DFT results

rhombohedral Ag4 As2 Ca1 in R-3m, no. 166 by TM -> formation enthalpy -0.31 eV per atom
rhombohedral Cs1 I6 In2 Y1 in R3, no. 146 by DFT-PBEsol -> orientationally averaged effective hole mass (harmonic average) 0.594 m₀, VRH shear modulus G 1.71 GPa, E_VRH 4.87 GPa, second-order elastic constant C11 13.86 GPa, second-order elastic constant C12 12.62 GPa, second-order elastic constant C13 9.35 GPa
triclinic Br2 Cl4 In1 Li1 Na2 in P1, no. 1, ε_[100] = +1.6%, uniaxial by r2SCAN+D3(BJ)-ATM -> mean electronic dielectric constant ε∞ 2.719, static refractive index n(0) averaged over directions 1.649
hexagonal Ga2 Zr1 in P6/mmm, no. 191 by DFT (r2SCAN) -> lowest zone-center optical phonon frequency (negative if imaginary) 55.27 cm⁻¹
monoclinic C3 Nb5 Ta1 in Cm, no. 8 by AM05 -> electronic DOS in a window of about ±0.4 eV centered on the Fermi energy 0.477 states/eV per atom
monoclinic Al1 O4 P1 in P2_1, no. 4, ε_biax = +2.4% in the (001) plane, all other strains zero by PET-OMat-S (machine-learned potential) -> strain energy Es 1.170 meV/atom, mean in-plane stress σ∥ (positive = tensile) 0.437 GPa
omega-phase Nb by DFT-PBEsol -> atomic volume 17.8 A^3/atom [measured: Nb (Im-3m): volume = 18.56 Å³/atom (diffraction)]
cubic Be1 Ga1 Nb1 Os1 in F-43m, no. 216 by WC -> computed minimum direct band gap 0.416 eV
monoclinic Al1 Ca1 Ga1 S2 Se2 in P2_1, no. 4, ε_biax = +1.6% in the (010) plane, all other strains zero by r2SCAN+D3(BJ)-ATM -> computed bandgap 1.71 eV
BaPb2F6 in Immm by AM05 -> atomic volume 17.7 A^3/atom
CaAu2 in Imma by DFT (r2SCAN) -> electronic DOS in a window of about ±0.2 eV centered on the Fermi energy 0.295 states/eV per atom, direction-averaged Drude plasma frequency 5.349 eV, directionally averaged resistivity–mean free path product 15.69 10⁻¹⁶ Ω m²
tetragonal ordered Mg0.5Zn0.5Te in P-4m2, no. 115 by PBEsol+D3 (remark: doubtful: it includes the strain energy of another functional's geometry) -> energy relative to the composition-weighted average of ZnTe and MgTe in their F-43m forms 21.62 meV/atom
tetragonal Au1 Hf1 Ti2 in P4/mmm, no. 123 by WC+SOC -> computed bandgap 0.00 eV
orthorhombic In3 P2 Sb1 in Imm2, no. 44 by DFT (r2SCAN) -> lowest zone-center optical phonon frequency (negative if imaginary) 50.85 cm⁻¹, direction-averaged lattice contribution to the thermal conductivity at 300 K 16.87 W/(m K), average κL at 300 K (isotopically pure) 16.97 W/(m K)
Ga4SiGe3P4 in Cm by hybrid DFT (HSE06) (remark: doubtful) -> electron effective mass 0.27 m₀
hexagonal Au3 B2 Y1 in P6/mmm, no. 191 by DFT-PBEsol -> second-order elastic constant C33 241.5 GPa, second-order elastic constant C44 70.82 GPa, direction-averaged Drude plasma frequency 5.670 eV, ab-plane unscreened plasma frequency 5.055 eV, Drude plasma frequency for light polarized along c 6.732 eV, directionally averaged resistivity–mean free path product 9.727 10⁻¹⁶ Ω m²
orthorhombic Au2 Cu1 Ni1 Sn2 in Immm, no. 71, ε_[001] = +2.25%, uniaxial by vdW-DF2 -> atomic volume 21.2 A^3/atom
rhombohedral K2 Rb2 Se1 Te1 in R3m, no. 160 by hybrid DFT (HSE06) -> computed bandgap 2.65 eV
tetragonal Ca1 S4 W1 in I4_1/a, no. 88 by DFT-PBEsol -> formation enthalpy -0.90 eV per atom
CoCuSn8 in C222 by DFT-PBEsol -> Debye temperature ΘD from the average sound velocity 224.0 K
tetragonal Cd2 P4 Si1 Sn1 in I-4, no. 82 by DFT (LDA) (remark: doubtful: it includes the strain energy of another functional's geometry) -> formation enthalpy -0.13 eV per atom
tetragonal ordered AgI0.75Br0.25 in I-42m, no. 121 by DFT (r2SCAN) -> orientationally averaged effective hole mass (harmonic average) 0.511 m₀
Mg3HfTi2Ir3Al3 in Imm2 by DFT (LDA) -> computed bandgap 0.98 eV
TiSiC2 in P-4m2 by DFT (r2SCAN) -> lowest zone-center optical phonon frequency (negative if imaginary) 274.7 cm⁻¹, direction-averaged lattice contribution to the thermal conductivity at 300 K 102.8 W/(m K), κph(300 K) perpendicular to the c axis 120.2 W/(m K), lattice thermal conductivity κL along c at 300 K 67.95 W/(m K), average κL at 300 K (isotopically pure) 113.9 W/(m K)
trigonal Ir1 Mo1 O6 Ru1 in P3m1, no. 156, (0001)-plane biaxial strain: -0.5% by HSE12s -> total magnetic moment per atom 0.21 μB per atom
monoclinic As3 Cu2 P1 Y2 Zn2 in Cm, no. 8 by DFT (r2SCAN) -> shortest bond length from Y to its first coordination sphere 2.832 Å, first-shell Y bond distance (max.) 3.537 Å
rhombohedral Cu2 In1 N1 in R-3m, no. 166 by hybrid DFT (HSE06) -> electronic DOS in a window of about ±0.2 eV centered on the Fermi energy 0.328 states/eV per atom, average vF 7.878 10⁵ m/s
tetragonal ordered AlP0.25As0.75 in P-4m2, no. 115 by DFT (r2SCAN) -> transverse elastic wave velocity in the polycrystal 3.716 km/s, Debye temperature ΘD from the average sound velocity 437.0 K
tetragonal Ag4 Au1 Ni1 in P4/mmm, no. 123, cell parameters taken from Rh4NiAu by DFT (r2SCAN) -> average nearest-neighbor distance 2.623 Å, ⟨d⟩ from the Ag site to its 12 NNs 2.707 Å
monoclinic As1 N1 O1 in Cc, no. 9 by hybrid DFT (HSE06) -> computed bandgap 4.23 eV
hexagonal Cu1 In1 Sc1 in P6_3/mmc, no. 194 by WC -> electronic DOS in a window of about ±0.2 eV centered on the Fermi energy 0.777 states/eV per atom
orthorhombic Ag1 Cd2 Ga1 O4 in Pmn2_1, no. 31 by HISS -> electron effective mass 0.28 m₀